Formula, Symmetry, Case, Functional, Remark, Result, measured
antiperovskite InNSc3, -, "+1.5% strain along [001], no Poisson relaxation", AM05, -, DOS near E_F (about ±0.2 eV) 0.498 states/eV per atom, -
Mo4Nb3Ta3W4, "Amm2, #38", "ordered, space group Amm2, 33% unlike pairs", PET-OMat-S (machine-learned potential), -, average volume per atom 16.9 A^3/atom, -
Ag2CdSe2SnTe2, "C2, #5", -, GGA-PBEsol, -, bulk modulus B 48 GPa, -
C9H8BrNO, "P-1, #2", at a pressure of 6 GPa, r2SCAN+D3(BJ), -, a 6.909 Å; length of lattice vector b 7.024 Å; c 8.512 Å; calculated density 2.311 g/cm^3; ⟨d_NN⟩ 1.177 Å; shortest bond length from C to its first coordination sphere 1.075 Å, "C9H8BrNO (P-1): a = 7.471, b = 7.526, c = 9.411 Å (298 K, X-ray diffraction, on the paper's own axes)"
Co4La2MgZn, "Amm2, #38", -, GGA-PBEsol, -, average volume per atom 19.0 A^3/atom, -
HgSSeZn, "R3m, #160", "(0001) biaxial strain, ε = +1.5%", Stillinger-Weber (force field), -, ΔE vs. the undeformed cell 3.773 meV/atom; mean in-plane stress σ_∥ (positive = tensile) 1.708 GPa, -
Al4Co2CuNi, "Amm2, #38", -, HSE, -, calculated energy band gap 0.00 eV, -
GaLi2Rh, "F-43m, #216", "(001) biaxial strain, ε = +1.2%", GGA-PBEsol, -, DOS near E_F (about ±0.2 eV) 0.334 states/eV per atom; average Fermi velocity 7.643 10⁵ m/s; ΔE vs. the undeformed cell 1.266 meV/atom; mean in-plane stress σ_∥ (positive = tensile) 1.245 GPa, -
GaPd5Zr, "P4/mmm, #123", -, rMS-RPBEl, -, DOS near E_F (about ±0.2 eV) 0.182 states/eV per atom, -
GeZrO3, R3m, -, MACE-MPA-0 (machine-learned potential), -, G_Hill 39.54 GPa; VRH Young's modulus 106.0 GPa; elastic stiffness coefficient c11 216.2 GPa; elastic stiffness coefficient c12 119.4 GPa; elastic stiffness coefficient c13 68.59 GPa; elastic stiffness coefficient c33 119.8 GPa, -
Al4GeS10Zr, "Amm2, #38", -, GLLB-SC, -, m_h* (harmonic average over directions) 0.586 m_e, -
AgNi2S4V, "P-42m, #111", -, PET-OMat-S (machine-learned potential), -, ΔE_f -0.57 eV per atom, -
AlLa4Zn2, "R-3m, #166", -, PET-MAD-S 1.6 (machine-learned potential), -, average volume per atom 27.9 A^3/atom, -
B1 CdTe, -, "(111) biaxial strain, ε = -0.75%", GGA-PBEsol, -, average volume per atom 26.6 A^3/atom, unstrained CdTe (F-43m): volume = 34.01 Å³/atom (diffraction)
C6H6Cl6FeO9Ru2, "P-1, #2", at a pressure of 1 GPa, vdW-DF-cx, -, maximum site-projected spin moment 3.516 μ_B, -
AgFe2Ru9, "P4/mmm, #123", -, GGA-PBEsol, -, DOS near E_F (about ±0.4 eV) 1.152 states/eV per atom; spin polarization P close to the Fermi level -4.39 %; maximum site-projected spin moment 1.062 μ_B, -
GaN3Sc2, "Cmcm, #63", "(100) biaxial strain, ε = -3%", r²SCAN, -, ΔE vs. the undeformed cell 18.81 meV/atom; mean in-plane stress σ_∥ (positive = tensile) -7.663 GPa, -
C2HgN2S2, "C2/m, #12", -, LDA, doubtful: it includes the strain energy of another functional's geometry, ΔE_f 0.30 eV per atom, "formation enthalpy = 48 kcal/mol (thiocyanate, single crystal)"
Sn4Pb2STe5, P3m1, -, r²SCAN, -, average electron effective mass 0.14 m_e, -
Co2NiRu, "Cm, #8", at a pressure of 8 GPa, r²SCAN, -, DOS near E_F (about ±0.2 eV) 1.037 states/eV per atom; average Fermi velocity 2.879 10⁵ m/s; spin polarization P close to the Fermi level -31.52 %; maximum site-projected spin moment 1.883 μ_B, -
GdHfN2, "R-3m, #166", -, PBEsol+SOC, -, DOS near E_F (about ±0.2 eV) 0.263 states/eV per atom; maximum site-projected spin moment 6.685 μ_B; largest absolute orbital contribution to an atom's magnetic moment 0.038 μ_B, -
HfMo4O16Zr, "C2, #5", "(001) biaxial strain, ε = +1%", r²SCAN, -, a 11.62 Å; length of lattice vector b 7.935 Å; c 7.459 Å; calculated density 5.239 g/cm^3; ⟨d_NN⟩ 1.831 Å; shortest bond length from Hf to its first coordination sphere 2.122 Å, -
As2CaIn2, "P63/mmc, #194", -, GGA-PBEsol, -, average volume per atom 26.3 A^3/atom, -
CuHfPb, "Pnma, #62", +2% biaxial (100) strain at constant perpendicular cell length, GGA-PBEsol, -, DOS near E_F (about ±0.4 eV) 0.540 states/eV per atom; ΔE vs. the undeformed cell 9.811 meV/atom; mean in-plane stress σ_∥ (positive = tensile) 4.088 GPa, -
S2Se4V2W, "P3m1, #156", -, rev-vdW-DF2, -, DOS near E_F (about ±0.2 eV) 0.318 states/eV per atom; spin polarization P close to the Fermi level -6.24 %; maximum site-projected spin moment 0.804 μ_B, -
SrGeN2O8, C2/m, -, MACE-MPA-0 (machine-learned potential), without LO-TO splitting, highest-frequency Γ mode without LO–TO splitting 1137 1/cm, -
AgBa2O4Sc, "P4/mmm, #123", -, HSEsol, -, calculated energy band gap 3.15 eV, -
Fe2Si, P4/mmm, spins alternating (110) planes, r²SCAN, -, average volume per atom 10.5 A^3/atom, -
Si5Sn, "P-3m1, #164", -, r²SCAN, -, average volume per atom 22.0 A^3/atom, -
HgKRbSb, "P-6m2, #187", -, r²SCAN, -, a 5.634 Å; c 11.33 Å; calculated density 4.768 g/cm^3; ⟨d_NN⟩ 3.435 Å; shortest Hg nearest-neighbor distance 3.253 Å, -
CaIrO6Sr2, "P21/c, #14", -, LDA, not the ground state; doubtful: it includes the strain energy of another functional's geometry, ΔE_f -2.62 eV per atom, -
H5InK2, "P4/mmm, #123", -, GGA-PBEsol, -, θ_D from elastic constants 270.9 K, -